Calculated properties

With rev-vdW-DF2, we obtain for (S2Cl2)(I2) (space group C2/c) an energy of formation of -0.1 eV/atom.

With r2SCAN, we obtain for tetragonal LiMgIn2 (space group P4/mmm, No. 123) a width of the hyperbolic range of photon energy of 0.00 eV, a chroma C* of 8, a lightness L* of 85, a redness a* of 7, a yellowness b* of -4 and a least plasma energy over polarisations of 7.20 eV.

With r2SCAN+rVV10, we obtain for triclinic Na2Be3Al2F14 (space group P-1, No. 2) a lowest optical vibration at Γ of -51 cm⁻¹ and a highest vibration at Γ, with the longitudinal shift of 955 cm⁻¹.

Calculations on rhombohedral Li4CdN2 (space group R3m, No. 160) with HSE06 yield a computed least direct gap of 1.80 eV.

With r2SCAN+rVV10, we obtain for rhombohedral KZn(BH4)3 (space group R3, No. 146) a net moment of 0.0 μB/atom.

Calculations on orthorhombic Os2Rh (space group Cmcm, No. 63) (wavelength: 633, thickness: 10) with r2SCAN yield a least plasma energy over polarisations of 3.58 eV, a reflectance at 633 nm of 66 %, a plasmonic quality −ε1/ε2 at 633 nm of 0.02, a lightness L* of 85, a redness a* of 1 and a yellowness b* of -1.

With r2SCAN+rVV10, we obtain for monoclinic NaSi2P5 (space group C2/m, No. 12) a density of 2.23 g/cm³ and a cohesive energy of 3.82 eV/atom.

With r2SCAN, we obtain for tetragonal Zr2Ni2Sn (space group P4/mbm, No. 127) a volume of 17 Å³/atom. As measured, Zr2Ni2Sn (P4/mbm) has a volume of 17.05 Å³/atom (diffraction).

With r2SCAN, we obtain for monoclinic Ba(ClO3)2·H2O (space group C2/c, No. 15) a density of 3.25 g/cm³, an energy above competing phases of 97 meV/atom and a cohesive energy of 3.35 eV/atom. As measured, it has a density of 3.18 g/cm³ (monoclinic).

With HSE06, we obtain for BaO (space group F-43m) a computed least direct gap of 4.89 eV, a density of 4.93 g/cm³ and an energy above competing phases of 53 meV/atom. In experiments on BaO (Fm-3m), the density is 5.992 g/cm³. In experiments on BaO (NaCl type, Fm-3m), the smallest direct gap is 3.98 eV (single crystal, 2 K, direct gap at X point).

With HSE06, we obtain for orthorhombic LiHCl2 (space group Pmn2_1, No. 31) a computed least direct gap of 7.03 eV and a density of 1.65 g/cm³.

Calculations on cubic NaMgPtH6 (space group F-43m, No. 216) with a learned potential, on a structure that the potential relaxed and DFT didn't yield a volume by a learned potential, on a structure that it relaxed and DFT didn't of 8.62 Å³ per atom, a formation energy by a learned potential, on a structure that it relaxed and DFT didn't of -0.171 eV per atom and an energy above rivals by a learned potential, on a structure that it relaxed and DFT didn't of 148 meV per atom.

With r2SCAN+rVV10, from the Fermi surface, we obtain for YIrSn (space group P-62m) a mean plasma frequency of 3.37 eV.

Calculations on LuAg2In (space group Fm-3m) with r2SCAN yield a density of 10.40 g/cm³, an energy above competing phases of -24 meV/atom, a cohesive energy of 3.47 eV/atom and a states at Fermi level of 0.33 per eV per atom.

With HSE06, we obtain for rhombohedral RbCl3 (space group R-3m, No. 166) a computed least direct gap of 3.99 eV.

Calculations on rhombohedral BiSbTeS2 (space group R3m, No. 160) with r2SCAN+rVV10 yield a volume of 28 Å³/atom.